DFT results

formula	symmetry	case	theory	remark	result	experimental value
Al3As2Sb	P3m1	-	SCAN	-	theoretical VBM–CBM gap 0.98 eV	-
SrCuOTe	Cmcm, No. 63	-	PBE	doubtful: it relaxed to a cell whose proportions differ from the given one's by over 8%	electronic DOS in a window of about ±0.2 eV centered on the Fermi energy 0.557 states/eV per atom	-
antiferrodistortive strontium titanium oxide	-	under biaxial strain of -2.4% in the (001) plane	PET-OMat-S (machine-learned potential)	-	strain energy per atom 13.78 meV/atom; mean in-plane stress σ∥ (positive = tensile) -7.684 GPa	-
LiPtInGa	F-43m, No. 216	-	PBE	-	electronic DOS in a window of about ±0.2 eV centered on the Fermi energy 0.237 states/eV per atom; mean Fermi speed 10.74 10⁵ m/s	-
NaCrWS4	P2/m, No. 10	-	MACE-MPA-0 (machine-learned potential)	-	VRH shear modulus G 21.09 GPa; Hill-averaged Young's modulus 54.79 GPa	-
TiTaNbAl9	Fmm2, No. 42	-	MACE-MPA-0 (machine-learned potential)	-	heat of formation -0.40 eV/atom	-
CuMnO2	P-1	-	PBEsol	-	unit-cell edge length a 2.845 Å; lattice parameter b 3.084 Å; cell parameter along the c axis 5.867 Å; theoretical density 5.595 g/cm3; mean nearest-neighbour (NN) spacing 1.845 Å; minimum distance from Mn to its nearest neighbors 1.906 Å	a = 5.575, b = 2.88, c = 5.893 Å (triclinic distorted delafossite, C-1 setting, 2 K, neutron powder diffraction, on the paper's own axes); CuMnO2 (crednerite, C2/m): density = 5.3 g/cm³
PbSrF4	R-3m, No. 166	-	PET-MAD-S 1.6 (machine-learned potential)	-	elastic modulus C44 30.01 GPa; Hill-averaged Poisson ratio 0.323; polycrystalline longitudinal elastic wave velocity vl 4.323 km s⁻¹; aggregate shear-wave velocity VS 2.213 km s⁻¹; θD^el 288.2 K	-
ScBiO3	R32	-	LDA	doubtful: it includes the strain energy of another functional's geometry	heat of formation -2.67 eV/atom	-
V3Hf2Ta3C8	Pm, No. 6	under biaxial strain of +3% in the (100) plane	PBE	-	average volume per atom 11.3 Å³/atom	-
GeY2Sb2Te7	P3m1, No. 156	under biaxial strain of -1.5% in the (0001) plane	HSE06@PBE	-	theoretical minimum direct band gap 0.849 eV	-
GeBiGaTe4	R3m	-1% biaxial strain in the (0001) plane	rev-vdW-DF2	-	average volume per atom 29.4 Å³/atom	-
AuIn	P4/mmm, No. 123	+2% [001] uniaxial strain	PBE	-	unit-cell edge length a 3.760 Å; cell parameter along the c axis 3.039 Å; theoretical density 12.05 g/cm3; mean nearest-neighbour (NN) spacing 3.039 Å; minimum distance from In to its nearest neighbors 3.039 Å; d_max from In to its first coordination shell 3.062 Å	-
Ta3NbC4	Cmmm	-	PBEsol	doubtful: it includes the strain energy of another functional's geometry	heat of formation -0.68 eV/atom	-
ruthenium tetraoxide (RuO4)	C2/c, No. 15	under biaxial strain of -0.75% in the (100) plane	LDA	-	average volume per atom 12.8 Å³/atom	-
rock-salt scandium monophosphide	-	under 12 GPa pressure	MACE-MPA-0 (machine-learned potential)	-	average volume per atom 17.0 Å³/atom	ScP (Fm-3m) at ambient pressure: volume = 18.74 Å³/atom (diffraction)
dirubidium telluride (Rb2Te)	P63/mmc, No. 194	under 3 GPa pressure	SCAN	-	mh* (harmonic average over directions) 0.440 m₀	-
K2BaGeO4	I-4, No. 82	under 3 GPa pressure	PBEsol	-	mh* (harmonic average over directions) 2.670 m₀	-
RuNiAl3	I4mm, No. 107	under biaxial strain of -1% in the (110) plane	PBE	-	average volume per atom 13.2 Å³/atom	-
CePbSc2O6	R32, No. 155	-	PBE	-	theoretical minimum direct band gap 0.899 eV	-
FeMn2O4	Imm2	-	PBE+U	-	heat of formation -1.92 eV/atom	-
MgZnGe2O4	Cm, No. 8	-	PBE	doubtful	electron effective mass m* 0.74 m₀	-
HfZrNbN3	P3m1, No. 156	under biaxial strain of +1.6% in the (0001) plane	r2SCAN	-	strain perpendicular to the (0001) plane -1.442 %	-
PbHgSe2	P-4m2	-	MS2	-	average volume per atom 34.1 Å³/atom	-
cubic CaTiO3	Pm-3m	-	PW91	doubtful: it includes the strain energy of another functional's geometry	heat of formation -3.12 eV/atom	CaTiO3 (monoclinic): formation enthalpy = -1662 kJ/mol
ZrMoN2	R-3m, No. 166	(0001) plane strained biaxially by +1.5%, remaining dimensions unchanged	PBEsol	-	mean nearest-neighbour (NN) spacing 2.227 Å; minimum distance from Mo to its nearest neighbors 2.221 Å; d_max from Mo to its first coordination shell 2.221 Å	-
TaOS	Pmn21, No. 31	keeping the TaOSe lattice	PBE	-	electronic DOS in a window of about ±0.2 eV centered on the Fermi energy 0.424 states/eV per atom	-
Sr2TiSnO6	I4/m, No. 87	+0.8% [100] uniaxial strain	r2SCANh	-	theoretical minimum direct band gap 4.420 eV	-
TaNb4CN4	P3m1	-	PBE	-	electronic DOS in a window of about ±0.2 eV centered on the Fermi energy 0.309 states/eV per atom	-
ScInN2	R-3m, No. 166	-	LDA	-	average volume per atom 11.6 Å³/atom	-
CaY6Ag	P-6m2	-	SevenNet-l3i5 (machine-learned potential)	-	average volume per atom 31.4 Å³/atom	-
GaAlAsSb	P3m1, No. 156	under biaxial strain of +1.6% in the (0001) plane	PBE+D3(BJ)	-	strain energy per atom 5.599 meV/atom; mean in-plane stress σ∥ (positive = tensile) 2.130 GPa	-